Computed values

| compound | space group | system | theory | remark | result | expt. |
|---|---|---|---|---|---|---|
| Mo1 S1 Se1 Te2 W1 | P3m1 | - | DFT (LDA) | doubtful | electron effective mass m* 0.54 m_e | - |
| Bi1 Sb1 Se3 | - | free-standing 2D crystal, in-plane ε_xx = ε_yy = +1% | HSEsol | - | ionization energy 6.12 eV | - |
| Bi2 La1 Li3 | P3̄m1 | - | RPBE | - | min. optical phonon freq. at Γ (imag. as negative) 58.39 cm⁻¹ | - |
| Ba2 O6 Pb1 Sn1 | P4/mmm | - | SevenNet-0 (machine-learned potential) | - | formation enthalpy -1.97 eV atom⁻¹ | - |
| N4 Nb1 Ta2 Zr1 | P2/m | - | DFT (PBEsol) | - | a-axis length 5.400 angstrom; b lattice parameter 3.118 angstrom; length of lattice vector c 5.419 angstrom; ρ 11.62 g cm⁻³; average distance from each atom to its closest neighbor 2.191 angstrom; angle β between the conventional lattice vectors a and c 109.4 ° | - |
| Ge1 O8 Si2 Zr1 | P2/m | +2% (100) biaxial strain, out-of-plane dimension fixed | DFT (r2SCAN) | - | m_h* (harmonic average over directions) 1.687 m_e | - |
| FeSbI | Pmn21 | - | SevenNet-0 (machine-learned potential) | doubtful: it relaxed to a cell whose proportions differ from the given one's by over 8% | min. optical phonon freq. at Γ (imag. as negative) 72.33 cm⁻¹ | - |
| rock-salt TiN | Fm-3m | +1.5% biaxial strain in the (001) plane | DFT (PBEsol) | - | min. optical phonon freq. at Γ (imag. as negative) 487.1 cm⁻¹ | - |
| NbP | P-6m2 | +1.5% biaxial strain in the (0001) plane | DFT (PBE) | - | electronic DOS in a window of about ±0.2 eV centered on the Fermi energy 0.295 states/eV per atom; average v_F 3.208 10⁵ m/s; total energy per atom referenced to zero strain 6.018 meV atom⁻¹; average in-plane stress (σ_xx + σ_yy)/2 (tensile > 0) 3.737 GPa | - |
| CsRbMnF6 | F-43m | - | PBE+U | - | volume per atom 19.3 Å^3/atom | - |
| Ba2ZnSb2 | Ibam | +1% biaxial strain in the (001) plane | HSE06@PBE | - | theoretical bandgap energy 0.81 eV | - |
| Ga1 La1 O3 | Pm3̄m | - | GW (G₀W₀@PBE) | - | theoretical bandgap energy 4.28 eV | Ga1 La1 O3 (orthorhombic perovskite, Pnma): band gap 4.4 eV |
| c-HfO₂ | - | - | DFT (PBEsol) | - | volume per atom 10.5 Å^3/atom | volume 11.15 Å³/atom (diffraction) |
| C1 N8 Si5 | R3̄m | - | MACE-MPA-0 (machine-learned potential) | - | min. optical phonon freq. at Γ (imag. as negative) -700.5 cm⁻¹ | - |
| Ag1 Co3 W2 | R3̄m | - | optB88-vdW | - | magnetic moment 0.49 μB/atom | - |
| 1T-FeCl₂ | - | (0001) in-plane biaxial strain of -3% | DFT (r2SCAN) | - | magnetic moment 1.33 μB/atom | unstrained FeCl2 (R-3m): saturation moment per atom 1.467 μB (single crystal, in a saturating field, 4.2 K, saturation magnetisation above the metamagnetic transition) |